ordered In0.25Ga0.75TlSe2 (space group No. 156), on the lattice of InGa3Al4Se8 by HSE06+D3 -> calculated E_g^dir 0.952 eV
ZnTe (space group No. 181), -1% biaxial strain in the (10-10) plane by DFT-r2SCAN -> calculated E_g^dir 0.983 eV [experiment: unstrained ZnTe (cubic, F-43m): band gap 2.26 eV (300 K)]
In3Al3P2As3Sb (space group No. 25) by DFT-HSE06 -> calculated E_g^dir 1.296 eV
PN2Cl5 (space group No. 1) by r2SCAN+D3(BJ) -> calculated E_g^dir 3.312 eV
Sr3SiO (space group No. 74) by DFT-r2SCAN -> calculated E_g^dir 0.406 eV [experiment: Sr3SiO (Pnma): band gap 0.84 eV (powder, diffuse reflectance)]
TiZn2Se4 (space group No. 121) by GW (G0W0 from HSE06) -> calculated E_g^dir 2.836 eV
C3H5N3O8 (space group No. 36), -0.5% biaxial strain in the (001) plane by HSE06+D3(BJ) -> calculated E_g^dir 5.626 eV
ordered Cd0.75Mg0.25S0.5Te0.5 (space group No. 6) by DFT-HSE06 -> calculated E_g^dir 1.190 eV
Sc2GeSe4 (space group No. 12) by SCAN0 -> calculated E_g^dir 2.452 eV
RbLiSe (space group P4/nmm) by GW (G0W0 from LDA) -> calculated E_g^dir 3.782 eV
InPbCsCl6 (space group No. 149), -0.75% biaxial strain in the (0001) plane by mTASK -> calculated E_g^dir 5.099 eV
RuO4 (space group I-42m) by sX-LDA -> calculated E_g^dir 3.507 eV
H3CdSBr3 (space group P1) by HSE06+D3(BJ) -> calculated E_g^dir 3.618 eV
Al3AgP2Se2 (space group No. 115), on the lattice of AgAl3As2Se2 by PBEsol+D3(BJ) -> calculated E_g^dir 1.363 eV
C13H6S12 (space group No. 2) by HSE12 -> calculated E_g^dir 2.439 eV, hole eff. mass (directional harmonic avg.) 1.283 m0
SnPbTeSe (space group No. 25) by CAM-B3LYP (remark: doubtful) -> calculated E_g^dir 2.846 eV
Cu2HgSnS4 (space group I-42m), -3% biaxial strain in the (001) plane, other dimensions held by DFT-HSE06 -> calculated E_g^dir 0.925 eV [experiment: unstrained Cu2HgSnS4 (I-42m): band gap 0.9 eV (powder, diffuse reflectance)]
C24H12 (space group P21/c), at 4 GPa by M06-2X -> calculated E_g^dir 5.079 eV [experiment: C24H12 (P21/c): optical gap 2.8 eV (film, 100 nm, electron energy-loss spectroscopy)]
Cd3Zn2Te5 (space group Cm), -0.8% biaxial strain in the (100) plane by DFT-r2SCAN -> calculated E_g^dir 1.314 eV [experiment: Zn0.40Cd0.60Te (alloy, F-43m): band gap 1.84 eV (film, 4.5 K, exciton photoluminescence plus binding energy)]
ordered BaLi2SnSe0.5S2.5Te (space group No. 8) by DFT-HSE06 -> calculated E_g^dir 2.601 eV
ordered Cs0.25Rb0.25K0.5SrBi (space group No. 107) by WC -> calculated E_g^dir 0.735 eV
SnTi2Pb3O9 (space group No. 8), -3% uniaxial strain along [001] by HSEsol -> calculated E_g^dir 3.708 eV
Bi3SbTe6 (space group No. 166), at 2 GPa by PBE0-1/3 -> calculated E_g^dir 1.376 eV
Sb2Se2Te (space group No. 166), +2% uniaxial strain along [0001], other dimensions held by HSE06+D3 -> calculated E_g^dir 0.976 eV, elastic strain energy 0.771 meV per atom, σ (uniaxial, tension positive) 0.466 GPa